Calculated properties

TiS3 in P2_1/m by HSE06+D3 -> unit cell dimension a 4.945 Å, cell length b 3.378 Å, unit-cell edge length c 8.902 Å, ρ_calc 3.241 g/cm3, mean NN distance 2.226 Å, β (conventional cell) 96.92 °; vs experiment: a = 4.973, b = 3.405, c = 8.815 Å (powder XRD at room temperature, on the paper's own axes), density = 3.22 g/cm³ (pycnometry)
CoTe in P4/nmm by rVV10 -> unit cell dimension a 3.779 Å, unit-cell edge length c 6.120 Å, ρ_calc 7.086 g/cm3, mean NN distance 2.505 Å; vs experiment: CoTe (B8, P63/mmc): density = 8.77 g/cm³
Ti2MoAl3 in Cmmm by DFT-r2SCAN -> unit cell dimension a 4.063 Å, cell length b 10.94 Å, unit-cell edge length c 4.212 Å, ρ_calc 4.837 g/cm3, mean NN distance 2.701 Å
HfWCSi in R3m, under 20 GPa pressure by DFT-r2SCAN -> unit cell dimension a 3.149 Å, unit-cell edge length c 18.30 Å, ρ_calc 12.76 g/cm3, mean NN distance 2.240 Å, minimum distance from Hf to its nearest neighbors 2.199 Å, longest center-to-vertex distance in the Hf coordination polyhedron 2.199 Å
Rh3Ni7 in C2/m by DFT-PBEsol -> unit cell dimension a 12.91 Å, cell length b 3.578 Å, unit-cell edge length c 5.059 Å, ρ_calc 10.43 g/cm3, mean NN distance 2.500 Å, β (conventional cell) 101.5 °
Sc2Ni2Zn in Immm, -0.75% biaxial strain in the (010) plane by DFT-r2SCAN -> unit cell dimension a 4.048 Å, cell length b 5.184 Å, unit-cell edge length c 7.417 Å, ρ_calc 5.819 g/cm3, mean NN distance 2.479 Å, minimum distance from Zn to its nearest neighbors 2.470 Å
Pb3Sn2SeTe4 in Imm2 by DFT-r2SCAN -> unit cell dimension a 4.517 Å, cell length b 6.403 Å, unit-cell edge length c 22.84 Å, ρ_calc 7.283 g/cm3, mean NN distance 3.095 Å
TiCu2Al in P6_3/mmc, -0.75% (0001) biaxial strain by DFT-r2SCAN -> unit cell dimension a 4.077 Å, unit-cell edge length c 7.628 Å, ρ_calc 6.107 g/cm3, mean NN distance 2.484 Å, minimum distance from Al to its nearest neighbors 2.450 Å, longest center-to-vertex distance in the Al coordination polyhedron 2.450 Å
C22H12N2O2S in P-1, at 1 GPa by rVV10 -> unit cell dimension a 6.910 Å, cell length b 10.34 Å, unit-cell edge length c 10.48 Å, ρ_calc 1.677 g/cm3, mean NN distance 1.206 Å, minimum distance from O to its nearest neighbors 1.455 Å; vs experiment: C22H12N2O2S (P-1): a = 7.175, b = 10.612, c = 10.682 Å (173.1 K, X-ray diffraction, on the paper's own axes)
CaSc2Pt3 in P4/mmm, -1.5% uniaxial strain along [001] by DFT-r2SCAN -> unit cell dimension a 3.338 Å, unit-cell edge length c 10.14 Å, ρ_calc 10.51 g/cm3, mean NN distance 2.833 Å, minimum distance from Pt to its nearest neighbors 2.757 Å, longest center-to-vertex distance in the Pt coordination polyhedron 3.338 Å
Cu2In2S3Te in C2, at 2 GPa by DFT-HSE06 -> unit cell dimension a 12.73 Å, cell length b 5.676 Å, unit-cell edge length c 5.655 Å, ρ_calc 5.271 g/cm3, mean NN distance 2.388 Å, minimum distance from In to its nearest neighbors 2.470 Å
Cd2HgZnS4 in Pm, Pm chemical order, 46% hetero-pairs by DFT-r2SCAN -> unit cell dimension a 6.685 Å, cell length b 4.060 Å, unit-cell edge length c 7.077 Å, ρ_calc 5.351 g/cm3, mean NN distance 2.442 Å
CSe2 in P42/mnm, at 1 GPa by HSE06+D3 -> unit cell dimension a 5.377 Å, unit-cell edge length c 6.052 Å, ρ_calc 3.226 g/cm3, mean NN distance 1.683 Å, minimum distance from C to its nearest neighbors 1.683 Å, longest center-to-vertex distance in the C coordination polyhedron 1.683 Å
layered LiCrO2 in R-3m, +0.8% uniaxial strain along [0001] by DFT-PBEsol (remark: not the ground state) -> unit cell dimension a 2.910 Å, unit-cell edge length c 14.29 Å, ρ_calc 4.322 g/cm3, mean NN distance 2.026 Å, minimum distance from Li to its nearest neighbors 2.135 Å, longest center-to-vertex distance in the Li coordination polyhedron 2.135 Å; vs experiment: unstrained LiCrO2 (O3, R-3m): a = 2.9, c = 14.43 Å
Sn2ZrS3Te3 in P3m1 by r²SCAN+rVV10 -> unit cell dimension a 3.863 Å, unit-cell edge length c 19.15 Å, ρ_calc 5.419 g/cm3, mean NN distance 2.738 Å
KCO2H in Cmcm by DFT-r2SCAN -> unit cell dimension a 5.901 Å, cell length b 6.725 Å, unit-cell edge length c 6.866 Å, ρ_calc 2.051 g/cm3, mean NN distance 1.510 Å
La4Ni6Pt2SiGe7 in I-42m by DFT-r2SCAN -> unit cell dimension a 5.933 Å, unit-cell edge length c 19.83 Å, ρ_calc 8.730 g/cm3, mean NN distance 2.574 Å
Co3Ni in R-3m, +3% (0001) biaxial strain by DFT-PBEsol -> unit cell dimension a 2.521 Å, unit-cell edge length c 23.65 Å, ρ_calc 9.016 g/cm3, mean NN distance 2.444 Å, minimum distance from Co to its nearest neighbors 2.439 Å, longest center-to-vertex distance in the Co coordination polyhedron 2.521 Å
Y2Zn17 in R-3m, +1.2% biaxial strain in the (0001) plane by DFT-r2SCAN -> unit cell dimension a 8.973 Å, unit-cell edge length c 12.88 Å, ρ_calc 7.149 g/cm3, mean NN distance 2.600 Å, minimum distance from Zn to its nearest neighbors 2.539 Å, longest center-to-vertex distance in the Zn coordination polyhedron 3.182 Å; vs experiment: unstrained Y2Zn17 (R-3m): a = 8.972, c = 13.141 Å (diffraction)
CdMg5Te6 in P3m1 by DFT-HSE06 -> unit cell dimension a 4.582 Å, unit-cell edge length c 22.41 Å, ρ_calc 4.073 g/cm3, mean NN distance 2.799 Å
Sn2MnSe3S3 in Cm, +1% (001) biaxial strain by r²SCAN+rVV10 -> unit cell dimension a 13.75 Å, cell length b 3.702 Å, unit-cell edge length c 8.714 Å, ρ_calc 4.875 g/cm3, mean NN distance 2.524 Å, minimum distance from Se to its nearest neighbors 2.518 Å
Ca2Al2Te5 in P-3m1, +1.6% biaxial strain in the (0001) plane by HSE06+D3 -> unit cell dimension a 4.398 Å, unit-cell edge length c 18.09 Å, ρ_calc 4.232 g/cm3, mean NN distance 2.763 Å, minimum distance from Te to its nearest neighbors 2.505 Å, longest center-to-vertex distance in the Te coordination polyhedron 3.155 Å
CuCd2InSe4 in Cm by DFT-r2SCAN -> unit cell dimension a 15.69 Å, cell length b 4.223 Å, unit-cell edge length c 7.298 Å, ρ_calc 5.581 g/cm3, mean NN distance 2.531 Å, β (conventional cell) 117.7 °
InAl2As3 in Imm2 by DFT-PBEsol -> unit cell dimension a 4.108 Å, cell length b 12.32 Å, unit-cell edge length c 5.812 Å, ρ_calc 4.444 g/cm3, mean NN distance 2.482 Å, minimum distance from As to its nearest neighbors 2.453 Å